First-principles data

compound & symmetry & case & method & result & observed \\
\hline
tetragonal ordered Mg$_{0.5}$Cd$_{0.5}$Te & P-4m2, #115 & - & r²SCAN+rVV10 & r2SCAN phonon thermal conductivity in the a direction at room temperature from Boltzmann transport theory 5.51 W/(m·K); phonon thermal conductivity along b at room temperature from r²SCAN Boltzmann transport calculations 5.51 W/(m·K); r2SCAN BTE lattice thermal conductivity along c at room temperature 4.85 W/(m·K); phonon MFP at 50% of cumulative κ$_L$ at room temperature from the Boltzmann transport equation with r2SCAN 110.6 nm; directionally averaged lattice thermal conductivity κ$_l$ at room temperature for a monoisotopic composition (Peierls–Boltzmann equation, r2SCAN) 5.40 W/(m·K); four-phonon scattering fraction for heat-carrying modes at room temperature from the Boltzmann transport equation with r2SCAN 24.0 % & - \\
ferroelectric lithium metatantalate & R3c, #161 & - & HSE & calculated energy gap 5.38 eV & band gap = 4.64 eV (optical absorption edge) \\
SrPdIn & Pnma & (100) surface & r²SCAN & surface energy per unit area 0.88 J m⁻² & - \\
Bi2Te2S & R-3m & temperature: 600, bands: hse06, carriers: electrons, doping: 19 & r²SCAN's bands fitted to HSE06's (without spin-orbit coupling) & E$_g$ (HSE06) of the input bands 0.44 eV & - \\
cubic Hg$_3$BeTe$_4$ & P-43m, #215 & - & r²SCAN+rVV10 & formation energy -0.21 eV/atom & - \\
monoclinic Ba$_4$GaI$_3$ & P2/c, #13 & - & r²SCAN+rVV10 & maximum local magnetic moment 0.09 μ_B; magnetization 0.01 T; Fermi-level spin polarization magnitude 41 % & - \\
Heusler Co$_2$ZrAl & - & - & r²SCAN & maximum local magnetic moment 1.26 μ_B; magnetization 0.00 T; Fermi-level spin polarization magnitude 0.00 %; energy change from FM to the most stable non-FM ordering -52 meV per magnetic atom & saturation moment per atom = 0.15 μB (L2_1) \\
orthorhombic Ra$_5$Ga$_6$O$_{14}$ & Cmc2$_1$, #36 & - & HSE & mean atomic volume 17.1 Å3/atom & - \\
cubic Cd$_4$OS$_3$ & P-43m, #215 & temperature: 300, mass of: Cd, mass: 65.4 & Boltzmann equation in the hybrid HSE06, with Cd's mass set to 65.4 & HSE06 Boltzmann-transport mean phonon thermal conductivity at room temperature with mass substitution on one element 9.44 W/(m·K); largest principal value of the HSE06 BTE lattice thermal conductivity tensor at room temperature after mass substitution on one element 9.44 W/(m·K); smallest eigenvalue of κ$_{lat}$ (HSE06, phonon BTE, T = 300 K, one element's mass altered) 9.44 W/(m·K); lattice thermal conductivity anisotropy ratio κ$_{max}$/κ$_{min}$ at room temperature (BTE, HSE06, one element's mass changed) 1.00; directionally averaged lattice thermal conductivity of the isotopically pure crystal at room temperature from the Boltzmann transport equation using HSE06, with an altered atomic mass for one element 9.61 W/(m·K); average phonon linewidth-to-frequency ratio at room temperature from the HSE06 Boltzmann transport equation with the mass of one element altered 2.25 % & - \\
tetragonal Ir$_5$Pt & P4/mmm, #123 & - & r²SCAN & modulus of rigidity 196 GPa; elastic modulus (E) 496 GPa & - \\
cubic PtSnSe & P2$_1$3, #198 & - & r²SCAN & modulus of rigidity 61 GPa; elastic modulus (E) 156 GPa & - \\
rhombohedral CrFe$_{11}$Si$_4$ & R-3m, #166 & - & Meep, on r²SCAN & 193 nm extinction ratio as a wire-grid polarizer 26.0 dB; 193 nm transmittance as a wire-grid polarizer 28 % & - \\